Computed values

Task: estimate the r2SCAN+U result for K2FeO3 in Cmcm.
Answer: volume 15.2 Å³/atom

Task: estimate the DFT (r2SCAN) result for Al11Tc4 in C2/m.
Answer: volume 14.4 Å³/atom

Task: estimate the DFT (r2SCAN) result for Ta3La in Fm-3m.
Answer: volume 20.6 Å³/atom

Task: estimate the DFT (r2SCAN) result for SrLiSb in P63/mmc.
Answer: volume 28.2 Å³/atom
Experiment gives SrLiSb (Pnma) a volume of 27.29 Å³/atom (diffraction).

Task: estimate the DFT (r2SCAN) result for NiYGe3 in Cmmm.
Answer: volume 17.9 Å³/atom

Q: What does DFT-PBE give for spinel Cr2ZnSe4?
A: The volume is 21.2 Å³/atom.

Q: What does r2SCANh give for Lu2LiRbO4 in Amm2?
A: The volume is 14.5 Å³/atom.

Q: What does DFT (r2SCAN) give for CoK2As2 in Amm2?
A: The volume is 26.6 Å³/atom.

Q: What does DFT (r2SCAN) give for IrNiMg2 in Fm-3m?
A: The volume is 14.2 Å³/atom.

Q: What does r2SCANh give for LiLu2TaO6 in R3?
A: The volume is 12.5 Å³/atom.

Task: estimate the DFT (r2SCAN) result for Sb2O3 in C2/c.
Answer: volume 16.9 Å³/atom
In the lab, Sb2O3 (Fd-3m) shows a volume of 17.10 Å³/atom (diffraction).

Task: estimate the DFT (r2SCAN) result for Rb4Au5 in Pmmm.
Answer: volume 32.5 Å³/atom

Task: estimate the DFT-PBE result for cubic CsSnCl3 in Pm-3m.
Answer: volume 35.7 Å³/atom
When it is measured, the volume is 33.35 Å³/atom (diffraction).

Task: estimate the r2SCAN+rVV10 result for potassium graphite (KC8).
Answer: volume 12.4 Å³/atom

Q: What does DFT-PBE give for AlTi2B6 in P6/mmm?
A: The volume is 8.6 Å³/atom.

Task: estimate the DFT (r2SCAN) result for RhMgGe in P4/nmm.
Answer: volume 17.0 Å³/atom